| Compound | Space group | Case | Functional | Remark | Result | experiment |
|---|---|---|---|---|---|---|
| sulvanite Cu<sub>3</sub>VS<sub>4</sub> | - | - | HSE06+D3 | without LO-TO splitting | ω<sub>max</sub>(Γ) 467 cm⁻¹ | - |
| zinc blende aluminium phosphide | - | - | vdW-DF-cx | - | G (polycrystalline average) 46.0 GPa; Young's modulus of a randomly oriented polycrystal 117 GPa; isotropic transverse contraction ratio 0.273; elastic modulus C<sub>11</sub> 127 GPa; elastic modulus C<sub>12</sub> 65.4 GPa; elastic modulus C<sub>13</sub> 65.4 GPa | - |
| Cu2 Y1 | Imma | - | revPBE+D3 | - | lattice parameter a 4.221 Å; b lattice parameter 6.613 Å; lattice parameter c 7.227 Å | a = 4.308, b = 6.891, c = 7.303 Å (diffraction, on the paper's own axes) |
| cubic perovskite cesium calcium chloride | Pm-3m | - | B3LYP | - | lattice parameter a 5.502 Å | a = 5.396 Å (perovskite) |
| dysprosium gallium garnet (DGG) | - | - | r2SCANh | of the electrons alone, at long wavelengths | RI 1.92; linear birefringence 0.000 | - |
| Mn3 Sn1 | P6<sub>3</sub>/mmc | - | B3LYP | - | lattice parameter a 6.009 Å; lattice parameter c 4.788 Å | a = 5.674, c = 4.537 Å (Ni3Sn (D0_19) type, Sn-saturated at 475-635 C, X-ray diffraction) |
| B2 TiCo | Pm-3m | - | HSE06+D3 | - | lattice parameter a 2.963 Å | a = 2.994 Å (bcc, 298 K) |
| potassium nonahydridorhenate(VII) | P-62m | on the r2SCAN structure | G₀W₀@HSE06 | - | calculated lowest direct bandgap 8.26 eV | - |
| cuprous chromite | R-3m | - | PBE+U | - | lattice parameter a 3.035 Å; lattice parameter c 17.102 Å | a = 2.98, c = 17.1 Å (F5_1) |
| YbB6 | Pm-3m | - | HSE | - | formation enthalpy -0.43 eV/atom | - |
| Rh3 Th1 | Pm-3m | - | PET-OMat (a learned potential that was trained on PBE), at its own relaxed structure and not DFT's | - | volume per atom 17.6 Å³/atom | volume = 18.17 Å³/atom (diffraction) |
| BaGd2CuO5 | Pnma | - | GGA-PBE | in its own antiferromagnetic order | net magnetization 0.00 Bohr magnetons per atom | - |
| D019 yttrium trialuminide | P6<sub>3</sub>/mmc | - | RPBE | - | volume per atom 20.2 Å³/atom | - |
| terbium tetraboride | P4/mbm | - | revTPSS | - | formation enthalpy -0.65 eV/atom | - |
| pyrite-type nickel diselenide | Pa-3 | - | rev-vdW-DF2 | - | formation enthalpy -0.28 eV/atom | formation enthalpy = -0.399 eV/atom (298.15 K, direct reaction calorimetry) |
| Ba(IO<sub>3</sub>)<sub>2</sub>·H<sub>2</sub>O | C2/c | - | BEEF-vdW | - | volume per atom 16.4 Å³/atom | volume = 14.91 Å³/atom (diffraction) |